First-principles data

Q: What does DFT-HSE06 give for Sr$_{2}$NbN$_{3}$ (C2/c)?
A: The lattice parameter a is 6.018 Å, the b is 11.22 Å, the c lattice constant is 12.55 Å, the D$_{calc}$ is 4.868 g cm⁻³, the average nearest-neighbour interatomic distance is 2.139 Å and the cell angle beta (conventional cell) is 92.42 °.
Experimentally, it has a = 5.986, b = 11.227, c = 12.546 Å (cell quoted from ICSD 51028, on the paper's own axes).

Q: What does DFT-r2SCAN give for LaCoGe$_{3}$ (I4mm)?
A: The lattice parameter a is 4.341 Å and the c lattice constant is 9.853 Å.
When LaCoGe3 (I4mm) is measured, a = 4.351, c = 9.872 Å (tetragonal BaNiSn3 type, 300 K, powder X-ray diffraction).

Q: What does DFT-r2SCAN give for Ca$_{2}$Cu$_{4}$ZnGe$_{3}$ (P$\bar{4}$m2)?
A: The lattice parameter a is 4.109 Å and the c lattice constant is 10.11 Å.

Q: What does DFT-r2SCAN give for La$_{3}$RhAg$_{2}$In$_{3}$ (P31m)?
A: The lattice parameter a is 7.628 Å and the c lattice constant is 4.489 Å.

Task: estimate the DFT-r2SCAN result for As substituting for Te (site 2 of 2) in Cd4STe3 (Pmn21) (8.33% As).
Answer: lattice parameter a 8.933 Å, b 7.792 Å, c lattice constant 7.364 Å, mean distance between the dopant and its 4 nearest neighbours 2.598 Å and volume change per atom -1.511 %

Task: estimate the DFT-r2SCAN result for LaAuS$_{2}$ (C2/m).
Answer: lattice parameter a 7.546 Å, b 4.602 Å, c lattice constant 7.145 Å, D$_{calc}$ 5.821 g cm⁻³, average nearest-neighbour interatomic distance 2.444 Å and cell angle beta (conventional cell) 113.1 °

Q: What does r²SCAN+D3(BJ) give for a Rh substitutional on W (Rh$_{\mathrm{W}}$) in 2H-WSe$_{2}$ (doped with 25% rhodium)?
A: The lattice parameter a is 3.327 Å, the c lattice constant is 12.87 Å, the mean distance between the dopant and its 6 nearest neighbours is 2.473 Å and the volume change per atom is 0.180 %.

Task: estimate the DFT-r2SCAN result for Ni$_{4}$Cu$_{3}$In$_{3}$ (P$\bar{3}$m1).
Answer: lattice parameter a 4.143 Å and c lattice constant 10.06 Å